Simulation summary

crystal & space group & system & functional & remark & result & measured \\
\hline
Pb2SnO4 & P42/mbc & - & DFT-r2SCAN & - & shear modulus 15 GPa; Young's modulus 42 GPa & - \\
Ga4In2O9 & C2/m, monoclinic & - & r2SCAN+rVV10 & - & bulk modulus 165 GPa & - \\
defect chalcopyrite Al2ZnTe4 & - & temperature: 300 & Boltzmann equation in PET-MAD, on a structure that the potential relaxed and DFT didn't & - & share of the lattice thermal conductivity that is tunnelling between modes at 300 K by the Boltzmann equation in a learned potential 0.56 %; share of the heat-carrying phonons' scattering that is by four-phonon collisions at 300 K by the Boltzmann equation in a learned potential 8.2 %; free path beyond which half of the heat is carried at 300 K by the Boltzmann equation in a learned potential 107.5 nm; lattice thermal conductivity along a at 300 K by the Boltzmann equation in a learned potential 6.42 W/(m K); lattice thermal conductivity along b at 300 K by the Boltzmann equation in a learned potential 6.42 W/(m K); lattice thermal conductivity along c at 300 K by the Boltzmann equation in a learned potential 7.06 W/(m K) & - \\
Sc3AlC4 & Immm & - & DFT-PBEsol & - & volume 11.3 Å³/atom & - \\
Sb2AsTe & R-3m, rhombohedral & - & G₀W₀@r2SCAN & - & lifetime of electrons at 2 eV by G0W0 7.3 fs; inelastic mean free path of electrons at 2 eV by G0W0 10.2 nm; inelastic mean free path of electrons at 5 eV by G0W0 2.1 nm; lifetime of holes at 2 eV by G0W0 9.6 fs; inelastic mean free path of holes at 2 eV by G0W0 11.6 nm & - \\
CdMgLi2P2 & P-4m2, tetragonal & - & DFT-HSE06 & - & lattice thermal conductivity along a at 300 K by the Boltzmann equation in HSE06 3.94 W/(m K); lattice thermal conductivity along b at 300 K by the Boltzmann equation in HSE06 3.94 W/(m K); lattice thermal conductivity along c at 300 K by the Boltzmann equation in HSE06 3.14 W/(m K); free path beyond which half of the heat is carried at 300 K by the Boltzmann equation in HSE06 43.2 nm; mean lattice thermal conductivity with one isotope of each element at 300 K by the Boltzmann equation in HSE06 3.74 W/(m K); share of the heat-carrying phonons' scattering that is by four-phonon collisions at 300 K by the Boltzmann equation in HSE06 5.0 % & - \\
RhFeZnO4 & Imma, orthorhombic & - & r2SCAN+U & - & formation energy -1.48 eV/atom & - \\
MnMg3Te4 & P-4m2, tetragonal & - & r2SCAN, with PBEsol+U's ε∞ & - & largest coupling of a longitudinal thickness vibration 0.3 %; largest longitudinal piezoelectric voltage coefficient 43.4 mV m/N; largest harvesting figure e31,f²/ε 0.2 GPa; largest coupling of a shear thickness vibration 0.8 % & - \\
Gd3ScO6 & Cmc21 & - & r2SCAN+rVV10, at 0 K, by one route & - & spontaneous polarisation 24.7 μC/cm² & - \\
chalcopyrite CdGeP2 & I-42d, tetragonal & - & DFT-r2SCAN & - & lattice thermal conductivity in its best direction at 300 K by the Boltzmann equation in r2SCAN 14.11 W/(m K) & - \\
Zr4AuIn3 & P4/mmm & (103) surface & r2SCAN+rVV10 & - & work function 4.13 eV & - \\
FeB & Cmcm, orthorhombic & - & DFT-r2SCAN & - & formation energy -0.27 eV/atom & FeB (Pnma): formation enthalpy = -71.2 kJ/mol (powder, 298 K) \\
MgLa4 & I4/m, tetragonal & spin-orbit: if heavy & isotropic Eliashberg theory in r2SCAN & - & superconducting temperature by isotropic Eliashberg theory 8.2 K & - \\
Th5GeSe4(105) slab & Immm, orthorhombic & - & DFT-r2SCAN & - & surface energy 0.72 J/m2 & - \\
Sc4PtGa3 & Pmm2 & (111) surface & DFT-r2SCAN & - & surface energy 1.26 J/m2 & - \\
chalcopyrite GaCuTe2 & - & - & DFT-r2SCAN & - & mean linear thermal expansion at 300 K in the full quasi-harmonic approximation by r2SCAN 11.0 10⁻⁶/K; share of the positive part of the expansion at 300 K that modes with a negative Grüneisen parameter cancel, by r2SCAN 6 % & linear thermal expansion coefficient = 6.9 10⁻⁶/K (chalcopyrite, 300 K) \\
CdZn2O3 & Cc & - & Boltzmann equation in r2SCAN & - & share of the lattice thermal conductivity that is tunnelling between modes at 300 K by the Boltzmann equation in r2SCAN 2.11 %; ratio of the best direction's lattice thermal conductivity to the worst's at 300 K by the Boltzmann equation in r2SCAN 1.20; lattice thermal conductivity in its worst direction at 300 K by the Boltzmann equation in r2SCAN 9.17 W/(m K); mean width of the phonons, as a share of their frequency, at 300 K by the Boltzmann equation in r2SCAN 1.04 %; mean lattice thermal conductivity at 300 K by the Boltzmann equation in r2SCAN 10.16 W/(m K) & - \\
NiGeTeO6 & P42nm, tetragonal & temperature: 300 & Boltzmann equation in r2SCAN+U & - & mean width of the phonons, as a share of their frequency, at 300 K by the Boltzmann equation in r2SCAN+U 0.84 %; share of the lattice thermal conductivity that is tunnelling between modes at 300 K by the Boltzmann equation in r2SCAN+U 1.32 % & - \\
chalcopyrite MgSiP2 & I-42d & - & DFT-r2SCAN & - & formation energy -0.53 eV/atom & - \\
In2BiTe3 & Immm, orthorhombic & - & G₀W₀@r2SCAN & - & narrowing of the bands at the Fermi level by G0W0 from r2SCAN -2 %; occupied bandwidth by G0W0 from r2SCAN 6.60 eV; quasiparticle weight Z at the Fermi level by G0W0 from r2SCAN 0.737 & - \\
MgSO3 & R-3, rhombohedral & - & DFT-HSE06 & - & theoretical least direct gap 6.47 eV & - \\
ScGeTe4 & Cmc21, orthorhombic & - & r2SCAN+rVV10 & without scattering by electrons; metallic, and in good metals electrons carry most of the heat; the lattice part leaves out scattering by electrons, so may be too high & lattice thermal conductivity along a at 300 K by the Boltzmann equation in r2SCAN 3.77 W/(m K); lattice thermal conductivity along b at 300 K by the Boltzmann equation in r2SCAN 0.61 W/(m K); lattice thermal conductivity along c at 300 K by the Boltzmann equation in r2SCAN 1.20 W/(m K); mean lattice thermal conductivity with one isotope of each element at 300 K by the Boltzmann equation in r2SCAN 1.90 W/(m K); lattice thermal conductivity in its best direction at 300 K by the Boltzmann equation in r2SCAN 3.77 W/(m K) & - \\
Ga7Li2 & Cm, monoclinic & temperature: 300, mass of: Li, mass: 1.0 & Boltzmann equation in r2SCAN, with Li's mass set to 1 & - & mean lattice thermal conductivity at 300 K by the Boltzmann equation in r2SCAN, with one element's mass changed 1.57 W/(m K); lattice thermal conductivity in its best direction at 300 K by the Boltzmann equation in r2SCAN, with one element's mass changed 1.79 W/(m K); lattice thermal conductivity in its worst direction at 300 K by the Boltzmann equation in r2SCAN, with one element's mass changed 1.43 W/(m K); ratio of the best direction's lattice thermal conductivity to the worst's at 300 K by the Boltzmann equation in r2SCAN, with one element's mass changed 1.26; mean lattice thermal conductivity with one isotope of each element at 300 K by the Boltzmann equation in r2SCAN, with one element's mass changed 1.58 W/(m K); mean width of the phonons, as a share of their frequency, at 300 K by the Boltzmann equation in r2SCAN, with one element's mass changed 6.43 % & - \\
Ni8MnSc3 & R3m, rhombohedral & - & DFT-r2SCAN & - & formation energy -0.43 eV/atom & - \\